Ta3NbCo2 in Fmm2 was studied in r2SCAN, where its volume equals 15 Å³/atom.
C10H8Hg2N6S4 in C2/c was studied in r2SCAN+rVV10, where its volume equals 14 Å³/atom. As measured, C10H8Hg2N6S4 (C2/c) has a volume of 14.19 Å³/atom (100 K, diffraction).